First-principles data

cobalt(II) fluoride (CoF2) (C2/m, #12); r²SCAN+U; largest atomic magnetic moment: 2.65 Bohr magnetons; saturation magnetization: 0.00 T; lowest energy among non-FM spin configurations, referenced to FM: -11.8 meV per magnetic atom [observed: CoF2 (P42/mnm): ordered moment 2.57 μB (for Co, at a low temperature)]
VUPa (P6_3/mmc, #194); PBE; volume per atom: 18.8 Å^3/atom
indium manganite (MnInO3) (Cc, #9); r2SCAN; net spin moment: 0.80 μ_B/atom
Cd4CsP3 (P4/mmm, #123); r2SCAN; volume per atom: 26.4 Å^3/atom
MgSnAsP (I212121); r²SCAN+rVV10; crystal density: 3.97 g/cm^3; formation energy ΔE_cp relative to the most competing phases: 3 meV atom⁻¹; E_coh per atom: 3.37 eV/atom
rocksalt lead polonide; r²SCAN+rVV10; shear modulus: 25 GPa; modulus of elasticity: 63 GPa
InPO4·H2O (P-1, #2); PBE; net spin moment: 0.00 μ_B/atom
silver metaborate (AgBO2) (I-42d, #122); HSE06; calculated E_g^dir: 3.33 eV
Co2MgNa4O7 (C2, #5); r²SCAN+U; E_f: -1.55 eV/atom
PbInTi6 (Fm-3m, #225); r2SCAN; volume per atom: 18.9 Å^3/atom
ordered Ga0.5Al0.5Te (P6_3mc, #186); r²SCAN+D4; crystal density: 4.71 g/cm^3; formation energy ΔE_cp relative to the most competing phases: -2 meV atom⁻¹
AgCs3TeSe (R3c, #161); r2SCAN; crystal density: 4.01 g/cm^3; formation energy ΔE_cp relative to the most competing phases: -15 meV atom⁻¹; E_coh per atom: 2.66 eV/atom
SnNiTe2 (R-3m, #166); LDA; E_f: -0.14 eV/atom
FeMnF8 (C2/m, #12); r²SCAN+U; volume per atom: 12.0 Å^3/atom
palladium(II) bromide (PdBr2) (I4_1/a, #88), spin polarisation off; r²SCAN+rVV10; E_f: -0.40 eV/atom [observed: PdBr2 (P21/c): formation enthalpy -104.2 kJ/mol (298 K)]
LaPt2Si2 (P4/nmm); r2SCAN; E_f: -1.19 eV/atom
delta-aluminum oxyhydroxide (Pmn2_1, #31); r2SCAN; volume per atom: 7.0 Å^3/atom [observed: volume 7.05 Å³/atom (diffraction)]
Rh3CuBe2 (P4/mmm); r2SCAN; bulk modulus B_0: 219 GPa
PdPO4 (C2/c); r2SCAN; crystal density: 4.89 g/cm^3; formation energy ΔE_cp relative to the most competing phases: 14 meV atom⁻¹; E_coh per atom: 4.64 eV/atom
thallium metaborate (TlBO2) (R3, #146); r2SCAN; crystal density: 6.06 g/cm^3; E_coh per atom: 5.43 eV/atom
Al2Na (Fd-3m, #227); r2SCAN; net spin moment: 0.00 μ_B/atom
Ac2BaSi2O8 (R-3m, #166); PBE; crystal density: 6.95 g/cm^3; formation energy ΔE_cp relative to the most competing phases: 41 meV atom⁻¹; E_coh per atom: 6.47 eV/atom
antiperovskite Ni3CoN; r2SCAN; E_f: 0.08 eV/atom
Ir2FeSb2 (P-6m2, #187); PBE; volume per atom: 17.6 Å^3/atom